DFT results

We ran r²SCAN+DMFT at 600 K with a fixed double counting, paramagnetic, with an assumed rate for phonons on Nd5Co21B4 (P6/mmm) and found that its DMFT resistivity at 600 K is 90 micro-ohm cm.

We ran HSEsol on tetragonal MgHgSn2P4 (I-4) and found that its heat of formation is -0.20 eV atom⁻¹.

When orthorhombic La2YSb2 (Pnma) is calculated with GGA-PBEsol, the volume per atom is 32.0 Å³/atom.

When monoclinic GeCl4 (P21/c) is calculated with at 0 K, the Pockels tensor, the largest component of the clamped Pockels tensor is 0.00 pm/V, the maximum clamped electro-optic figure of merit n³r/ε (ε along the field) is 0.00 pm/V and the maximum n³r (clamped) is 0.00 pm/V.

When Al5Sb3Te3 (Cm) is calculated with TASK, the calculated offset of the lowest direct gap above the band gap from the TASK meta-GGA is 0.05 eV.

When orthorhombic BiMoO4 (Cmcm) is calculated with r²SCAN, the bulk modulus K is 136 GPa.

When monoclinic YCuSi2 (C2/m) (spin-orbit: if heavy) is calculated with anisotropic Eliashberg theory in r²SCAN, the anisotropic Eliashberg Tc (r2SCAN, with any spin-orbit correction) is 0.0 K.

We ran r²SCAN on Nb3SiN (Cmcm) and found that its magnetic moment per atom is 0.00 Bohr magnetons per atom.

When orthorhombic HfIr2 (Cmmm) (spin-orbit: if heavy) is calculated with the Boltzmann equation for a metal (r²SCAN, scaled by Ziman's formula, with PBEsol's spin-orbit correction), the phonon-limited electrical resistivity at 77 K from the Ziman formula is 3.10 micro-ohm cm.

Experiment gives KZnBe3F9 (P-6c2) a volume of 12.90 Å³/atom (diffraction). We ran r²SCAN+rVV10 on KZnBe3F9 (P-6c2) and found that its volume per atom is 12.7 Å³/atom.

When orthorhombic Y2Ge (Pnma) is calculated with r²SCAN+rVV10, the calculated E_gap is 0.00 eV.

We ran r²SCAN on cubic Laves phase ScAl2 and found that its ħω_p (r²SCAN) is 4.17 eV, its ρ(300 K) for 8 nm × 8 nm wire from r2SCAN is 32.1 micro-ohm cm, its electrical resistivity due to phonon scattering at 77 K, calculated with Ziman's formula and the r2SCAN functional is 1.46 micro-ohm cm, its r2SCAN Drude scattering time τ at room temperature is 17.3 fs, its phonon-limited (1/ρ)(dρ/dT) at room temperature from r2SCAN is 0.397 % per K and its resistivity anisotropy ρ_max/ρ_min (r2SCAN) is 1.00.